Calculated properties

formula; space group; case; experiment; theory; remark; result
bixbyite aluminum oxide; Ia-3; -; Al2O3 (R-3c): band gap = 8.8 eV; DFT (PBEsol); -; theoretical lowest direct band-gap energy E_dir 5.348 eV
Au1 I4 K5; I4/mmm; -; -; DFT-LDA; without LO-TO splitting; maximum zone-center phonon frequency (no LO-TO splitting) 144 cm^-1
ZnSnSb2 (zinc tin antimonide); I-42d; -2% uniaxial strain along [110]; -; PET-MAD-S 1.6+D3(BJ) (machine-learned potential); without LO-TO splitting; maximum zone-center phonon frequency (no LO-TO splitting) 216 cm^-1
Ba1 O4 Sn3; P-62c; -; -; hybrid DFT (HSE06); -; theoretical band gap 2.58 eV
Ra2 S2 Se1 Sr1; C2/c; -; -; DFT (PBEsol); -; average volume per atom 33.2 A^3/atom
Bi2 Ca1 O6 Sn1; R3; -; -; MACE-MPA-0 (machine-learned potential); -; average volume per atom 15.3 A^3/atom
Cr3Ge; Pm-3n; -4.5% biaxial strain in the (111) plane; -; PBEsol+DMFT; -; "maximum dynamically screened moment of a d shell in the paramagnetic state 0.168 μ_B; largest unscreened (instantaneous) d-shell local moment 1.919 μ_B; quasiparticle mass renormalisation 1.254"
As3 Ga4 In1 P2; R3m; -; -; hybrid DFT (HSE06); -; theoretical band gap 1.41 eV
rhombohedral BiAlO3; R3c; -; a = 5.375, c = 13.391 Å (powder), density = 8.201 g/cm³ (perovskite, from unit-cell volume); DFT (r2SCAN); -; "a-axis lattice constant 5.369 angstrom; c lattice constant 13.33 angstrom; density ρ 8.504 g/cm³; average nearest-neighbor distance 1.961 angstrom; mean interatomic distance between aluminum and its 6 nearest neighbouring atoms 1.924 angstrom"
LaIrCu; P-6m2; -; -; BLYP; -; E_f -0.63 eV atom⁻¹
Bi1 Br1 Ca4 Te2; I4/mmm; -; -; DFT (r2SCAN); -; average volume per atom 32.3 A^3/atom
Hf1 Mo1 N1; P4/nmm; -; -; DFT (PBEsol); -; bulk modulus K 273 GPa
Hg1 Li2 Se4 Si1; I-42m; -; -; DFT (PBEsol); -; bulk modulus K 38 GPa
Ge2 S1 Te3; Cm; -; -; r²SCAN+D3(BJ); -; Ge-site bond distance averaged over the first neighbor shell 2.256 angstrom
LaAlGe; P6/mmm; on the lattice of LaGaGe; -; hybrid DFT (HSE06); -; electronic DOS in a window of about ±0.2 eV centered on the Fermi energy 0.228 states/eV per atom
Mg2AlGa3O8; R-3m; -; -; N12-SX; -; theoretical band gap 5.70 eV
Al4 N1 P1 Sb2; P-4m2; -; -; DFT (r2SCAN); -; "density ρ 3.925 g/cm³; average nearest-neighbor distance 2.322 angstrom; a-axis lattice constant 3.922 angstrom; c lattice constant 10.90 angstrom; average distance from the N site to its 4 nearest neighbors 2.090 angstrom"
Al3 As1 Ga1 Sb3; P3m1; +2.4% uniaxial strain along [0001], other dimensions held; -; hybrid DFT (HSE06); -; "theoretical lowest direct band-gap energy E_dir 0.237 eV; strain-induced change in total energy 6.175 meV per atom; σ (uniaxial, tension positive) 2.933 GPa"
Mg2 Pb1 Se4 Sn1; P2/m; -; -; DFT (r2SCAN); doubtful; me* 0.36 mₑ
N2 Sr1 Ta1; R-3m; -; -; DFT (PBEsol); -; "ab-plane electron-phonon resistivity at 300 K 31.68 μΩ-cm; c-axis resistivity due to electron-phonon scattering at 300 K 46.80 μΩ-cm; EPC constant λ 0.776; mean free path of electrons at 300 K 3.486 nm"
Ag1 Ge1 La1 Sr1; F-43m; -; -; MACE-MPA-0 (machine-learned potential); -; "Hill shear modulus 22.95 GPa; VRH-averaged elastic modulus E 58.64 GPa; C11 72.07 GPa; C12 29.82 GPa; C44 24.26 GPa; νH 0.277"
C1 Cr1 Fe2 Sn1; P4/mmm; +3% uniaxial strain along [001]; -; PET-OMat-S (machine-learned potential); without LO-TO splitting; maximum zone-center phonon frequency (no LO-TO splitting) 593 cm^-1
Ag2 Cu3 Ta1; P4mm; -; -; hybrid DFT (HSE06); without LO-TO splitting; maximum zone-center phonon frequency (no LO-TO splitting) 209 cm^-1
δ-Ni2Al3; -; -; -; DFT (r2SCAN); -; average volume per atom 13.5 A^3/atom
Cd2 Pb1 S1 Se2; P-3m1; -; -; DFT (r2SCAN); -; theoretical band gap 0.53 eV
Au2 Cr1 O2; P-3m1; +1% biaxial strain in the (0001) plane; -; CHGNet 0.3.0 (machine-learned potential); without LO-TO splitting; maximum zone-center phonon frequency (no LO-TO splitting) 484 cm^-1
Ca1 In2 Te4; I4/m; -; -; MS2; doubtful: it includes the strain energy of another functional's geometry; E_f -0.64 eV atom⁻¹
Al1 Zn3; C2/m; +2% biaxial strain in the (010) plane; -; hybrid DFT (HSE06); doubtful: the k-mesh, or the interpolation on it, may be too coarse; average volume per atom 15.7 A^3/atom
Al2 Lu1 Si2; P-3m1; -1.6% biaxial strain in the (0001) plane; -; PET-OMat-S (machine-learned potential); -; average volume per atom 19.1 A^3/atom
Ga1 Hf3 In2 Ir3 Mg3; Imm2; -; -; PET-OMAD-S (machine-learned potential); -; bulk modulus K 142 GPa
Al4 Ge2 La1 Ni1; R-3m; +2% biaxial strain in the (0001) plane, other dimensions held; -; DFT (PBEsol); -; "electronic DOS in a window of about ±0.2 eV centered on the Fermi energy 0.246 states/eV per atom; strain-induced change in total energy 10.06 meV per atom; half-trace of the in-plane stress tensor (compression negative) 4.017 GPa"
LaIrPt; Imma; -; -; MS-B86bl; -; theoretical band gap 0.00 eV